Simulation summary

* Cs2TiSe3 (Cmcm), +2% biaxial strain in the (010) plane: GGA-PBEsol average volume per atom 34.5 A^3/atom
* TaTiW8 (P-1): PET-OMAD-S (machine-learned potential) average volume per atom 15.8 A^3/atom
* ordered Sn0.1Ge0.3Si0.6 (I-4m2, #119), -1% uniaxial strain parallel to [110]: PET-MAD-S 1.6 (machine-learned potential) average volume per atom 22.1 A^3/atom
* SrPbCl4 (R-3m), 1 + 1 superlattice: r²SCAN average volume per atom 28.5 A^3/atom
* wurtzite InP (P63mc, #186): PET-OMAD-S (machine-learned potential) average volume per atom 25.4 A^3/atom; vs measured: InP (F-43m): volume = 25.03 Å³/atom (diffraction)
* LaCoSi3 (Fmm2): r²SCAN average volume per atom 16.7 A^3/atom
* rubidium strontium cadmium sulfide Rb2SrCd2S4 (C2/m, #12): r²SCAN average volume per atom 29.0 A^3/atom
* NaAsTi2O6 (C2/m): r2SCAN+D3(BJ)-ATM average volume per atom 13.2 A^3/atom
* calcium platinum tungsten oxide CaPtWO6 (P312, #149): GGA-PBEsol average volume per atom 12.9 A^3/atom
* intermetallic Sc6NiRu2Ir3 (C2/m, #12): r2SCAN+rVV10 average volume per atom 16.1 A^3/atom
* Ce4Mn4SiGe3 (I4mm, #107), at 20 GPa: r²SCAN average volume per atom 16.3 A^3/atom
* K3SbSe3 (R3m, #160): GGA-PBEsol average volume per atom 32.3 A^3/atom; vs measured: K3SbSe3 (P213): volume = 33.51 Å³/atom (diffraction)
* intermetallic TiIrPdCu (F-43m, #216): GGA-PBEsol average volume per atom 13.7 A^3/atom
* cesium lanthanum bismuth sulfide Cs2LaBiS4 (P2/m, #10): r²SCAN average volume per atom 31.8 A^3/atom
* gadolinium copper manganese germanide GdCuMnGe2 (I-4m2, #119): N12 average volume per atom 16.7 A^3/atom
* Ge2Se3S (Fmm2): r²SCAN average volume per atom 22.8 A^3/atom